{"compound": "Li7Si2", "space_group": "R-3m", "method": "r2SCAN", "ω_max(Γ) without LO-TO splitting [cm-1]": 486, "lowest optic-mode frequency ω_opt,min [cm-1]": 57, "root mean square phonon frequency ω_rms [cm-1]": 308}
{"compound": "B2 ZrPd", "space_group": "Pm-3m", "system": "compare: structure", "method": "BEEF-vdW", "BEEF-vdW formation energy [eV atom⁻¹]": -0.555, "σ(ΔEf) over the BEEF-vdW ensemble [eV atom⁻¹]": 0.084, "ensemble standard deviation of the energy relative to the lower-energy structure reported in its trial [meV per atom]": 34, "ensemble probability of being more stable than the lower-energy structure reported in its trial [%]": 8, "experiment": "ZrPd (Cm): formation enthalpy = -122.6 kJ/mol, or -0.6353 eV/atom (high-temperature mixing calorimetry at 1400 K)"}
{"compound": "Ca5Au3", "space_group": "I4/mcm", "method": "r2SCAN", "spectral bandwidth of optical hyperbolicity [eV]": 0.00, "metric chroma (C*)": 3, "L* value": 88, "colour coordinate a*": -2, "b*": 2, "minimum plasma energy over polarizations [eV]": 2.90}
{"compound": "tetragonal BaTiO3", "space_group": "P4mm", "method": "HSE06", "calculated band gap [eV]": 3.31, "experiment": "band gap = 3.2 eV (undoped)"}
{"compound": "IrBiAs", "space_group": "P21/c", "method": "r2SCAN, of the electrons alone, at long wavelengths", "refractive index": 5.424, "birefringence δ": 1.115}
{"compound": "BeCN2", "space_group": "Cm", "method": "HSE06", "calculated band gap [eV]": 3.87}
{"compound": "BaCd2P2", "space_group": "P-3m1", "method": "r2SCAN", "high-frequency dielectric constant ε∞ (r2SCAN)": 10.14}
{"compound": "K2OsO2(OH)4", "space_group": "I4/mmm", "method": "r2SCAN+rVV10", "magnetization M [Bohr magnetons per atom]": 0.00}
{"compound": "beta-NaFeO2-type MgSnN2", "method": "r2SCAN+rVV10", "conduction-band density of states effective mass [mₑ]": 0.18, "effective electron mass mn* in the direction of lowest mass [mₑ]": 0.18, "heaviest principal electron mass [mₑ]": 0.20, "splitting between the lowest and next conduction bands at the conduction band minimum [eV]": 2.58, "valence-band DOS effective mass [mₑ]": 1.62, "mh* along the lightest direction [mₑ]": 0.49}
{"compound": "monoclinic LiBO2", "method": "r2SCAN+rVV10", "average volume per atom [A^3/atom]": 8.9, "experiment": "volume = 9.26 Å³/atom (diffraction)"}
{"compound": "LiZrCl3", "space_group": "P-6", "method": "r2SCAN+D4", "average volume per atom [A^3/atom]": 21.3}
{"compound": "SrHf2N3", "space_group": "P-3m1", "method": "PBEsol", "mass per unit volume [g/cm^3]": 10.35, "density of states at the Fermi energy [per eV per atom]": 0.20}
{"compound": "ordered SrBr0.5Cl1.5", "space_group": "Pn-3m", "method": "r2SCAN+rVV10", "static dielectric constant ε0": 7.7}
{"compound": "YBi(PO4)2", "space_group": "I-4m2", "method": "r2SCAN", "magnetization M [Bohr magnetons per atom]": 0.00}
{"compound": "ordered Sr0.5Ca0.5Tl7", "space_group": "P-6m2", "method": "PBEsol, at 300 K with vibrations", "V(300 K) from PBEsol including phonons [A^3/atom]": 29.31}
{"compound": "FeTe2", "space_group": "Pa-3", "method": "r2SCAN", "magnetization M [Bohr magnetons per atom]": 0.00}
{"compound": "ordered LiGe0.5Si0.5O2", "space_group": "Cm", "system": "gap: G0W0", "method": "the Bethe-Salpeter equation (on r2SCAN's bands)", "Eb^BSE (lowest singlet exciton) [eV]": 1.377, "energy separation from S1 to the first bright excitonic state [meV]": 0.000, "energy spacing from the lowest singlet exciton (S1) to the first nondark one [meV]": 0.000, "total oscillator strength f_tot of the first bright exciton [per nm³]": 2.22, "f_osc (first bright exciton, optimal polarization) [per nm³]": 6.7, "singlet–triplet exchange splitting of the lowest exciton [meV]": 1291.1}
{"compound": "FeRhIr4", "space_group": "P4/mmm", "method": "r2SCAN", "average volume per atom [A^3/atom]": 13.8}
{"compound": "TaOI2", "space_group": "Pmma", "method": "HSE06", "calculated lowest direct bandgap [eV]": 1.86}
{"compound": "AgScSe2", "space_group": "R3m", "method": "r2SCAN+rVV10", "magnetization M [Bohr magnetons per atom]": 0.00}
{"compound": "PdPS", "space_group": "P21/c", "method": "r2SCAN", "ΔEf [eV atom⁻¹]": -0.48}
{"compound": "Na2(N3)Cl", "space_group": "C2/m", "method": "r2SCAN", "mass per unit volume [g/cm^3]": 1.99, "cohesive energy Ec [eV atom⁻¹]": 3.74}
{"compound": "ordered Rb0.75Na1.25TiO3", "space_group": "Cm", "system": "gap: G0W0", "method": "the Bethe-Salpeter equation (on r2SCAN's bands)", "Eb^BSE (lowest singlet exciton) [eV]": 1.791, "energy separation from S1 to the first bright excitonic state [meV]": 0.000, "energy spacing from the lowest singlet exciton (S1) to the first nondark one [meV]": 0.000, "total oscillator strength f_tot of the first bright exciton [per nm³]": 0.15, "f_osc (first bright exciton, optimal polarization) [per nm³]": 0.4, "singlet–triplet exchange splitting of the lowest exciton [meV]": 58.8}
{"compound": "MoTeSe", "space_group": "P-3m1", "method": "r2SCAN+D4", "average volume per atom [A^3/atom]": 23.2}